Calculated properties

revPBE+D3(BJ) predicts that AlN (+1.5% biaxial strain parallel to (0001)) has a calculated Eg of 4.05 eV. When unstrained AlN (adamantine, P63mc) is measured, the band gap is 6.2 eV (300 K).
GW (G0W0 from PBE) gives monoclinic PtTiS4 in P2/m, No. 10 (same cell size and shape as HfPtS4) a calculated Eg of 1.13 eV.
PBE predicts that LiPtF6 in R-3 (+1% uniaxial strain along [0001], other dimensions held) has a calculated Eg of 0.00 eV.
PBE predicts that 1T-PtSe2 has a calculated Eg of 0.00 eV. As measured, PtSe2 (1T, P-3m1) has a band gap of 0.62 eV (film, bilayer, scanning tunneling spectroscopy).
GW (G0W0 from LDA) gives cubic KF in Fm-3m, No. 225 (uniaxial [001] strain of -1%) a calculated Eg of 10.22 eV. Measurements on unstrained KF (rocksalt, Fm-3m) find a band gap of 10.7 eV.
r2SCAN gives an ultrathin sheet of HfO2 a calculated Eg of 5.45 eV.
HSE06+D3(BJ) gives gamma-CuBr in F-43m a calculated Eg of 2.13 eV. In the lab, it shows a band gap of 3.05 eV (zinc blende, 298 K).
PBEsol gives tetragonal HfGeO4 in P-4m2, No. 115 a calculated Eg of 1.11 eV.
HSEsol predicts that Ga8P3NAs4 in R3m has a calculated Eg of 0.00 eV.
r2SCAN predicts that cubic Ga2PdLi in Fm-3m, No. 225 (at 15 GPa) has a calculated Eg of 0.00 eV.
HSE06 predicts that orthorhombic CdGeAs2 in Fdd2, No. 43 has a calculated Eg of 0.50 eV. When CdGeAs2 (chalcopyrite, I-42d) is measured, the band gap is 0.53 eV (298 K).
PBEsol predicts that rhombohedral SiC in R3m, No. 160 has a calculated Eg of 0.30 eV. When SiC (8H, P63mc) is measured, the band gap is 2.86 eV (indirect, exciton gap).
PBEsol0 gives tetragonal PbCsBr2Cl in P4/mmm, No. 123 a calculated Eg of 3.20 eV. Experiment gives PbCsBr2Cl (phase not stated) a band gap of 2.57 eV (polycrystal).
PBEsol gives TiNiSi2 in P4/mmm (+3% uniaxial strain along [001]) a calculated Eg of 0.00 eV.
B3LYP predicts that trigonal AlInYN3 in P3m1, No. 156 (-1% biaxial strain parallel to (0001)) has a calculated Eg of 3.11 eV.
PBE0@PBE gives YAlTaNbO8 in P2 (+2% uniaxial strain along [010]) a calculated Eg of 5.99 eV.
HSE06 predicts that tetragonal TiPbO3 in P4mm, No. 99 has a calculated Eg of 3.19 eV.
HSE06@PBE predicts that an ultrathin sheet of W3S4Se2 has a calculated Eg of 2.43 eV.
rev-vdW-DF2 predicts that HfNb2N3 in I4/mmm has a calculated Eg of 0.00 eV.
LDA predicts that rhombohedral In2ScYO6 in R3, No. 146 has a calculated Eg of 2.63 eV.
GW (G0W0 from PBE) predicts that trigonal ordered Ga0.5Al0.5Sb in P3m1, No. 156 has a calculated Eg of 0.64 eV.
LDA predicts that tetragonal ZrHfAs3Se in P4mm, No. 99 (+1% biaxial strain parallel to (110)) has a calculated Eg of 0.00 eV.
r2SCAN gives La2ScAlO6 in P4/mmm (at 3 GPa) a calculated Eg of 3.41 eV.
HSE06 predicts that rhombohedral ordered MgSe0.4Te0.6 in R3m, No. 160 has a calculated Eg of 2.58 eV.
GW (G0W0 from PBEsol) predicts that rhombohedral AgPO3 in R3m, No. 160 has a calculated Eg of 3.17 eV.
TPSS predicts that orthorhombic ordered Sn0.75Ge0.25O2 in Immm, No. 71 (+1.5% biaxial strain parallel to (100)) has a calculated Eg of 1.07 eV.
PBE+D3(BJ) predicts that Pt3S2Se4 in C2/m (C2/m order with 44% unlike pairs) has a calculated Eg of 0.00 eV.
B3LYP predicts that trigonal AlGaCu2O4 in P-3m1, No. 164 has a calculated Eg of 3.13 eV. In experiments on CuAl0.5Ga0.5O2 (alloy, R-3m), the band gap is 2.84 eV (optical absorption).
PBE0@PBE gives CuAu-ordered Ga0.5Al0.5As in P-4m2, No. 115 a calculated Eg of 2.46 eV.
LDA gives tetragonal In3N2Sb in I-4m2, No. 119 a calculated Eg of 0.00 eV.
rev-vdW-DF2 predicts that trigonal V2W2Se3Te5 in P3m1, No. 156 (ISPIN = 1) has a calculated Eg of 0.00 eV.
HSE06@PBE predicts that monoclinic MgSiO3 in Cm, No. 8 has a calculated Eg of 3.61 eV. Experimentally, MgSiO3 (enstatite, Pbca) has a band gap of 8.8 eV (300 K, normal-incidence specular reflectance).